{"formula": "RbCu₃OSe", "sg": "#156", "xc": "rev-vdW-DF2", "hole mass (harmonic mean over directions) [m_e]": 0.795}
{"formula": "strontium magnesium selenide (SrMg₂Se₃)", "sg": "#71", "xc": "r2SCAN+D3(BJ)", "remark": "without LO-TO splitting", "top optical phonon [cm-1]": 254}
{"formula": "intermetallic Hf₄Nb₄MgIn", "sg": "#65", "xc": "r2SCAN meta-GGA", "density of states within about 0.2 eV of the Fermi level [states/eV per atom]": 0.895}
{"formula": "lanthanum scandium nitride (LaSc₂N)", "sg": "#166", "case": "with the lattice vectors of YSc₂N", "xc": "r2SCAN meta-GGA", "density of states within about 0.2 eV of the Fermi level [states/eV per atom]": 1.100, "mean Fermi velocity [10⁵ m/s]": 2.809, "Drude plasma energy (mean over directions) [eV]": 4.211, "Drude plasma energy (in the basal plane) [eV]": 4.688, "Drude plasma energy (along c) [eV]": 3.042, "resistivity times mean free path, ρλ (mean over directions) [10⁻¹⁶ Ω m²]": 10.31}
{"formula": "hexagonal trilithium phosphide", "sg": "#194", "case": "under an applied pressure of 9 GPa", "xc": "r2SCAN meta-GGA", "change in volume [%]": -14.61}
{"formula": "chalcopyrite CuBSe₂", "case": "+0.5% (001) biaxial strain", "xc": "rVV10", "volume [Å³/atom]": 17.8}
{"formula": "ordered HfSe₀.₅S₀.₅", "sg": "#74", "xc": "BEEF-vdW", "volume [Å³/atom]": 19.3}
{"formula": "beryllium mercury telluride (BeHg₂Te₃)", "sg": "#36", "xc": "optB86b-vdW", "mean electron mass [m_e]": 0.04}
{"formula": "intermetallic ScZn₃", "sg": "#194", "xc": "PET-OMat-S (machine-learned potential)", "energy of formation [eV/atom]": -0.32}
{"formula": "K₂CdBr₂Cl₂", "sg": "#12", "case": "-0.75% (001) biaxial strain", "xc": "DFT-LDA", "volume [Å³/atom]": 27.8}
{"formula": "ordered Sn₀.₅Ge₁.₅SiN₄", "sg": "#160", "xc": "r2SCAN meta-GGA", "remark": "without LO-TO splitting", "top optical phonon [cm-1]": 972}
{"formula": "V₄InGeN₂", "sg": "#187", "xc": "r2SCAN meta-GGA", "phonon-limited resistivity at 300 K [μΩ cm]": 61.5}
{"formula": "magnesium zirconium carbide (MgZr₃C)", "sg": "#221", "xc": "r2SCAN meta-GGA", "calculated band gap [eV]": 0.00}
{"formula": "Mg2Si3", "sg": "Pnnm", "xc": "rMS-RPBEl", "energy of formation [eV/atom]": 0.34}
{"formula": "Cs₂Sr₂PBi", "sg": "#99", "case": "+1.5% (100) biaxial strain", "xc": "r2SCAN meta-GGA", "volume [Å³/atom]": 45.7}
{"formula": "ordered MgZnSn₀.₅Si₀.₅O₄", "sg": "#12", "xc": "SevenNet-l3i5 (machine-learned potential)", "remark": "without LO-TO splitting", "top optical phonon [cm-1]": 669}
{"formula": "iridium silicide (Ir₂Si)", "sg": "#189", "case": "with the lattice vectors of Pt₂Si", "xc": "r2SCAN meta-GGA", "mean distance to the nearest neighbour [Å]": 2.411, "mean distance from the Ir site to its first shell of neighbours [Å]": 2.684}
{"formula": "intermetallic Mn₃FeAl₄", "sg": "#123", "xc": "PET-OMat-S (machine-learned potential)", "remark": "doubtful: it relaxed to a cell whose proportions differ from the given one's by over 8%", "volume [Å³/atom]": 12.9}
{"formula": "ordered In₀.₅Al₀.₅Se", "sg": "#15", "xc": "DFT (PBEsol)", "bulk modulus [GPa]": 22}
{"formula": "intermetallic SrCaPt₃Zn", "sg": "#160", "case": "-0.75% axial strain in the [11̄00] direction", "xc": "DFT (PBEsol)", "remark": "without LO-TO splitting", "top optical phonon [cm-1]": 228}
{"formula": "calcium platinum germanide (CaPtGe)", "sg": "#44", "case": "under an applied pressure of 3 GPa", "xc": "r2SCAN meta-GGA", "calculated band gap [eV]": 0.00}
{"formula": "aluminium diboride", "sg": "#191", "case": "-0.5% axial strain in the [0001] direction", "xc": "MACE-MPA-0 (machine-learned potential)", "lowest optical phonon at the zone centre (negative if imaginary) [cm⁻¹]": 246.1}
{"formula": "rock-salt NbC", "sg": "Fm-3m", "case": "+2% biaxial strain in the (110) plane, other dimensions held", "xc": "PBEsol+DMFT", "largest lasting moment of a d shell in the paramagnet [μB]": 0.055, "largest instantaneous moment of a d shell [μB]": 1.656, "mass enhancement of the quasiparticles": 1.062}
{"formula": "Sc7GaN8", "sg": "I4/mmm", "xc": "TASK", "hole mass (harmonic mean over directions) [m_e]": 0.370}
{"formula": "AlGa₂P₂Sb", "sg": "#8", "xc": "DFT (PBEsol)", "bulk modulus [GPa]": 72}
{"formula": "RbCaAt₃", "sg": "#194", "xc": "DD-r2SCANH", "calculated band gap [eV]": 4.49}
{"formula": "intermetallic IrCu₂Al₃", "sg": "#65", "xc": "vdW-DF3-opt2", "energy of formation [eV/atom]": -0.46}
{"formula": "Hg₂MgSe₂Te", "sg": "#71", "xc": "DFT (PBEsol)", "elastic Debye temperature [K]": 179.0}
{"formula": "platinum diantimonide", "sg": "#225", "xc": "optB88-vdW", "remark": "without LO-TO splitting", "top optical phonon [cm-1]": 130, "expt.": "PtSb2 (Pa-3): highest zone-centre phonon 202 cm⁻¹ (single crystal, 295 K, far-infrared reflectivity)"}
{"formula": "KTiF₂Cl₂", "sg": "#123", "xc": "N12-SX", "largest spin moment on one atom [μB]": 0.894}
{"formula": "Mg2ZrS4", "sg": "C2/m", "xc": "r2SCAN meta-GGA", "mean distance from S to its 4 nearest neighbours [Å]": 2.550}
{"formula": "intermetallic ZrInZn₂", "sg": "#123", "xc": "HSE06 hybrid DFT", "remark": "without LO-TO splitting", "top optical phonon [cm-1]": 216}